Computed values

[MS2] INa (Fm-3m, No. 225) (remark: without LO-TO splitting): highest phonon wavenumber at q = 0 (without LO–TO splitting) = 112 1/cm [experiment: INa (Fm-3m): highest zone-centre phonon 115 cm⁻¹ (film, far-infrared transmission)]
[PBE] Bi₂MnTe₄ (R-3m, No. 166) (remark: without LO-TO splitting): highest phonon wavenumber at q = 0 (without LO–TO splitting) = 145 1/cm
[BEEF-vdW] zinc-blende ZnSe (F-43m) (remark: without LO-TO splitting): highest phonon wavenumber at q = 0 (without LO–TO splitting) = 188 1/cm [experiment: highest zone-centre phonon 205 cm⁻¹ (zinc blende, powder, 300 K, Raman scattering)]
[r²SCANh] S₃Ti (P2₁/m, No. 11) (remark: without LO-TO splitting): highest phonon wavenumber at q = 0 (without LO–TO splitting) = 588 1/cm [experiment: highest zone-centre phonon 559 cm⁻¹ (Ag diatomic S-S stretch, Raman)]
[revTPSS] tetragonal Na3PS4 (P-421c) (remark: without LO-TO splitting): highest phonon wavenumber at q = 0 (without LO–TO splitting) = 550 1/cm [experiment: highest zone-centre phonon 570 cm⁻¹ (powder, 100 K, Raman)]
[PBEsol] zincblende AlAs (remark: without LO-TO splitting): highest phonon wavenumber at q = 0 (without LO–TO splitting) = 353 1/cm [experiment: highest zone-centre phonon 363 cm⁻¹ (zinc blende, Raman)]
[r²SCANh] pyrochlore O₇Ti₂Y₂ (remark: without LO-TO splitting): highest phonon wavenumber at q = 0 (without LO–TO splitting) = 800 1/cm
[PBE0] Cr2O3 (R-3c) (remark: without LO-TO splitting): highest phonon wavenumber at q = 0 (without LO–TO splitting) = 702 1/cm